DFT results

Q: What does PET-OMAD-S (machine-learned potential) give for AlGa3P3N [R3m]?
A: The incompressibility is 96 GPa.

In the lab, BaCaC2O6 (barytocalcite, monoclinic, P21/m) shows a bulk modulus of 57 GPa (single crystal, 300 K, high-pressure single-crystal and powder XRD).
Task: estimate the MACE-MPA-0 (machine-learned potential) result for BaCaC2O6 [R-3m].
Answer: incompressibility 56 GPa

Q: What does GGA-PBE give for Sn₂SSe [R3̄m] (lattice parameters set to Pb₂SSe values)?
A: The incompressibility is 36 GPa.

Q: What does SevenNet-0 (machine-learned potential) give for Ga₃PAsSb [Imm2]?
A: The incompressibility is 55 GPa.

Q: What does GGA-PBE give for W₂Al [P4₂/mnm]?
A: The incompressibility is 235 GPa.

Task: estimate the GGA-PBEsol result for GaYN₂ [P3m1].
Answer: incompressibility 129 GPa

Task: estimate the GGA-PBEsol result for YLuO₃ [R32].
Answer: incompressibility 154 GPa

Q: What does r2SCAN meta-GGA give for In₃AlGa₂P₆ [P31m]?
A: The incompressibility is 76 GPa.